hexagonal Pt₂Si, uniaxial strain ε = +1.5% along [11̄00]; GGA-PBEsol; volume: 14.4 Å3/atom; vs experiment: unstrained Pt2Si (I4/mmm): volume 15.49 Å³/atom (diffraction)
HfZrNb2O8 [C222]; r²SCAN; volume: 13.7 Å3/atom
TiZrHfSe₆, freestanding sheet, biaxial strain ε_∥ = +2.4%; GGA-PBE; conduction band minimum below the vacuum level: 5.31 eV
InGaS2 [R3m]; vdW-DF-cx; calculated VBM–CBM gap: 0.94 eV
VNbTi₂O₈ [#8], biaxial ε_∥ = +2%, (001) plane; GGA-PBEsol; cell parameter a: 12.58 Å; cell length b: 3.853 Å; unit-cell parameter c: 6.488 Å; theoretical density: 4.069 g/cm^3; mean nearest-neighbour distance: 1.878 Å; shortest center-to-vertex distance in the Ti coordination polyhedron: 1.842 Å
AlN [F-43m]; GGA-PBE; relative permittivity ε_r (electronic contribution, averaged over directions): 4.659; vs experiment: electronic permittivity 4.2 (zinc blende)
NaLiI6O16 [P-4], at 5 GPa; GGA-PBE (remark: doubtful); direction-averaged hole mass m_h (harmonic mean): 1.596 mₑ
CrZrN₂ [#123]; GGA-PBE; mean density of states in a window of roughly ±0.2 eV centred on E_F: 0.347 states/eV per atom; mean magnitude of the group velocity on the Fermi surface: 5.862 10⁵ m/s; DOS spin polarization near E_F: 15.19 %; largest local magnetic moment (spin contribution): 2.598 μB
CaCo2CO [Fmmm], at 4 GPa; PET-OMat-S (machine-learned potential); volume: 13.4 Å3/atom
Ta₂SrBaO₆ [#38]; SevenNet-0 (machine-learned potential); volume: 14.0 Å3/atom
Al₃Cu₃Ir₂ [#187], pressurized to 6 GPa; GGA-PBE; relative volume variation: -3.563 %
theta-TaN; GGA-PBEsol; ΔE_f: -1.36 eV atom⁻¹; vs experiment: TaN (hexagonal): formation enthalpy -251 kJ/mol, or -1.3 eV/atom (298 K)
MnBaAsCl [#8], biaxial ε_∥ = +3.6%, (001) plane; HSE06; net spin moment: 0.00 μB per atom
Sr2NbTiO6 [P4/mmm]; GGA-PBE; mean density of states in a window of roughly ±0.2 eV centred on E_F: 0.192 states/eV per atom
In₄SeS₃ [#164]; GLLB-SC; electron band mass: 0.17 mₑ
rhombohedral KNbO3 [R3m]; r²SCAN; volume: 13.0 Å3/atom; vs experiment: KNbO3 (P4mm): volume 12.98 Å³/atom (diffraction)
Sr2CaHf3O9 [P4/mmm], at 4.5 GPa; LDA; electron band mass: 0.45 mₑ
Pt₂P [#225]; GGA-PBEsol (remark: without LO-TO splitting); maximum zone-center phonon frequency (no LO-TO splitting): 246 1/cm
Co₃Mn₄DyO₁₂ [#204]; PBE+U; ΔE_f: -1.95 eV atom⁻¹
PbHfSr₂O₆ [#87]; HSE06@PBE; calculated VBM–CBM gap: 3.74 eV
InHg₂AgSe₄ [#8]; r²SCAN; volume: 28.9 Å3/atom
SnTaCa₂O₆ [#123]; r²SCAN; ΔE_f: -2.64 eV atom⁻¹
IrRuTi₂O₈ [#35]; GGA-PBE; ΔE_f: -1.93 eV atom⁻¹
CaH2O2 [P-3m1], +1.5% biaxial strain in the (0001) plane, other dimensions held; PBE+D3(BJ); softest optical mode frequency at q = 0 (negative if unstable): 241.7 1/cm; relative permittivity ε_r (electronic contribution, averaged over directions): 2.706; polarization-averaged long-wavelength refractive index: 1.645; optical anisotropy Δn (n_e − n_o): -0.074; vs experiment: unstrained CaH2O2 (P-3m1): refractive index 1.574 (at 589 nm); unstrained CaH2O2 (portlandite, P-3m1): size of the birefringence 0.029 (optically negative)